Crystal, Symmetry, System, experiment, Method, Remark, Result
LiPaO3, R3c, (01-12)-oriented surface, -, r2SCAN, perhaps lowered by a distortion, surface energy γ 0.98 J m-2
MgZn2O3, P3m1, -, -, r2SCAN, -, E_form -2.03 eV/atom
CuNbMoO6, Cm, -, -, "r2SCAN, of the electrons alone, at long wavelengths", -, optical anisotropy Δn 0.626; refractive index (RI) 2.951
PtTe8, Fmmm, -, -, r2SCAN+rVV10, -, volume per atom 30.4 Å³ per atom
ErSiS, P3m1, -, -, r2SCAN, -, density ρ 6.17 g/cm³; E_compound − E_competing phases 144 meV/atom; DOS at E_F 0.27 per eV per atom
LiBiO2, Iba2, -, -, r2SCAN, -, E_form -1.59 eV/atom
Na3Ba2NbP4, Cmc21, -, -, HSE06, -, E_form -0.79 eV/atom
SnGe4Si2, P-1, -, -, r2SCAN, -, volume per atom 23.5 Å³ per atom
dicobalt carbide (Co2C), Pnnm, -, volume = 9.38 Å³/atom (diffraction), r2SCAN, -, volume per atom 9.0 Å³ per atom
HfZrCu, C2/m, -, -, r2SCAN, -, density ρ 9.75 g/cm³; E_compound − E_competing phases 0 meV/atom; cohesive energy per atom 5.46 eV/atom; DOS at E_F 0.51 per eV per atom
Sc6ZrN7, I4/mmm, -, -, r2SCAN, -, volume per atom 11.5 Å³ per atom
AlSbO4, Cmmm, -, -, r2SCAN, -, E_form -2.31 eV/atom
Cd3MnO4, Cmmm, -, -, r2SCAN+U, -, maximum local magnetic moment 4.32 μB; saturation magnetization 0.00 T; unsigned degree of spin polarisation at E_F 0.00 %; E(lowest non-FM order) − E(FM) -12 meV per magnetic atom
orthorhombic GeS, Pnma, -, electronic permittivity = 14.8 (along c), r2SCAN+D4 with independent particles and HSE06's gap, -, spread of the absorption onset energy E_onset between polarisations 0.61 eV; photovoltaic efficiency limit for an absorber thickness of 500 nm 14.9 %; independent-particle electronic dielectric constant 10.01; α(589 nm) 0.42 per μm
ZnInOF3, Amm2, -, -, r2SCAN+rVV10, -, electron effective mass for density of states calculations 0.37 m0; density of states effective mass of holes m_dh 8.90 m0; effective electron mass m_n* in the direction of lowest mass 0.34 m0; maximum directional electron effective mass 0.41 m0; abs(E_c↑ − E_c↓) 0.00 eV; smallest separation ΔE_min to the next band for near-edge hole states 0.15 eV
spinel MgRh2O4, -, wavelength: 193, -, HSE06 with independent particles, -, α at 193 nm based on the HSE06 electronic structure 22.38 per μm; HSE06 high-frequency dielectric constant in the independent-particle approximation 4.98; constringence from HSE06 hybrid-functional bands 17.1
Hf2RhIr, Cmcm, gap: HSE06, -, "r2SCAN, with independent particles", -, thickness for OD 3 at 193 nm 42 nm; Re(ñ) of the film at 193 nm 1.87; optical constant k of the film at 193 nm 2.50
HfTaWB2, P42/mnm, -, -, r2SCAN, -, shear modulus G 193 GPa; modulus of elasticity in tension 465 GPa
WMo3Re4, Pm, -, -, r2SCAN, -, shear modulus G 134 GPa; modulus of elasticity in tension 353 GPa
NpMn2, Fd-3m, -, -, r2SCAN, -, shear modulus G 42 GPa; modulus of elasticity in tension 103 GPa
Sc4TiN5, I4/m, -, -, r2SCAN, -, volume per atom 11.0 Å³ per atom
Zr2(BO4)(AsO4), I-4m2, -, -, HSE06, -, calculated minimum direct band gap 5.14 eV
ErCoGa, Pnma, -, -, r2SCAN, 4f moments left out, maximum local magnetic moment 1.38 μB; saturation magnetization 0.00 T; unsigned degree of spin polarisation at E_F 0.00 %; E(lowest non-FM order) − E(FM) -87 meV per magnetic atom
YGe2, I41/amd, -, -, PBEsol, -, E_form -0.60 eV/atom